MgPt5 (Cmmm), +1.5% uniaxial strain along [100] by EAM (force field) -> volume 15 Å³ per atom
tetragonal Zr₃TiAg₂Cu₂ (I4mm) by PET-OMat-S (machine-learned potential) -> volume 18 Å³ per atom
monoclinic Be₂Si₂P₃Sb (C2) by PBEsol -> volume 18 Å³ per atom
rhombohedral Li₂RuGa₃ (R3̄m) by PET-OMat-S (machine-learned potential) -> volume 17 Å³ per atom
orthorhombic HfNbMo₂C₄ (Pmm2) by r2SCAN -> volume 11 Å³ per atom
monoclinic TlGaCl₂F₄ (C2/m) by PBEsol -> volume 17 Å³ per atom
Ba2CdSeO6 (Fm-3m) by r2SCAN -> volume 14 Å³ per atom
rhombohedral HgGa₄P₄Te (R3m), -1.2% biaxial strain in the (0001) plane by PET-OMat-S (machine-learned potential) -> volume 23 Å³ per atom
tetragonal BaCuAlSi₂ (I4̄m2), +0.8% uniaxial strain along [001] by LDA -> volume 19 Å³ per atom
tetragonal LiBaTlSb₂ (I4̄m2) by PET-OMat-S (machine-learned potential) -> volume 32 Å³ per atom
MgZn3O4 (R-3m) by PBEsol -> volume 10 Å³ per atom
orthorhombic Ta₃Co₃Rh₂ (Amm2) by HSE06 -> volume 14 Å³ per atom
YNaSTe (R3m) by r2SCAN -> volume 28 Å³ per atom
tetragonal BaMg₂Ge₂ (I4/mmm) by PBEsol -> volume 24 Å³ per atom [experiment: volume 24.71 Å³/atom (diffraction)]
trigonal Fe₇Al₂ (P3̄m1) by r2SCAN-L -> volume 12 Å³ per atom
Fe2Al3 (P-3m1) by PBEsol -> volume 14 Å³ per atom